Computed values

Formula, Symmetry, Case, measured, Functional, Remark, Result
trigonal ordered GaTe0.5Se0.5, #156, "freestanding sheet, 1 monolayer", -, PBE+D3(BJ), doubtful, electron affinity 4.2 eV
monoclinic InScTe3, #8, -, -, SevenNet-l3i5+D3(BJ) (machine-learned potential), -, average volume per atom 29 A^3/atom
cubic VCoSi, #216, -, "VCoSi (Pnma): volume 12.23 Å³/atom (293 K, diffraction)", GGA-PBE, -, average volume per atom 13 A^3/atom
trigonal lanthanum yttrium oxide (LaYO3), #156, "(11-20)-oriented surface, d_slab = 7.6 Å", -, GGA-PBEsol, -, mean nearest-neighbour (NN) spacing 2.209 angstrom; geometric slab thickness excluding atomic radii 5.930 angstrom; closest atom–atom distance 2.133 angstrom
magnesium oxide (MgO), -, "(10-10) slab, ~14 Å thick, outermost Mg replaced by Cu", -, GGA-PBEsol, -, net magnetic moment μ 0.1 Bohr magnetons per atom
2H-CuAlO2, P63/mmc, "neutral Al-on-Cu antisite, 32-atom cell", -, GGA-PBEsol, -, average outward relaxation of the first-neighbor shell around the defect 0.028 angstrom; maximum host-atom displacement 0.028 angstrom
orthorhombic SrPb, #63, "(010)-oriented surface, d_slab = 6.2 Å", -, GGA-PBE, -, electronic DOS in a window of about ±0.2 eV centered on the Fermi energy 0.425 states/eV per atom
trigonal ordered In0.5Ga0.5Sb, #156, "(11-20)-oriented surface, d_slab = 6.8 Å", -, GGA-PBE, -, surface energy 0.3 J m⁻²
hexagonal ordered Sn0.5Si0.5C, #186, "neutral Sn vacancy (VSn), 32 atoms per supercell", -, GGA-PBEsol, -, average outward relaxation of the first-neighbor shell around the defect 0.065 angstrom; maximum host-atom displacement 0.159 angstrom
tetragonal BaPbSn2O6, #121, "Sc substitutional on Sn (ScSn), substituted fraction x = 1/6", -, vdW-DF-C09, doubtful, net spin magnetic moment per cell 0.021 μB; largest local magnetic moment (spin contribution) 0.002 μB
tetragonal germanium dioxide (GeO2), #96, "(001)-oriented surface, d_slab = 7.3 Å", -, HSE06@PBE, -, electron affinity 5.8 eV
monoclinic In2Al2P3Sb, #6, -, -, GGA-PBEsol, -, calculated largest Eg near the Fermi energy 0.658 eV; calculated gap between the highest occupied and lowest unoccupied levels 0.658 eV
trigonal NbMoSSe3, #156, "As substitutional on S (AsS), substituted fraction x = 1/4", -, PBE+D3(BJ), -, electronic DOS in a window of about ±0.4 eV centered on the Fermi energy 0.429 states/eV per atom
ferruccite (sodium tetrafluoroborate), -, "(001)-oriented surface, d_slab = 3.4 Å", -, HSE06@PBE, -, electron affinity 1.3 eV
BiSi2NbO8, I-4m2, "(100) surface, 10.3 Å film", -, PBE0@PBE, -, valence band maximum below the vacuum level 7.8 eV
BN, -, sheet, -, DFT-LDA, -, average two-dimensional elastic modulus E2D 282.2 N/m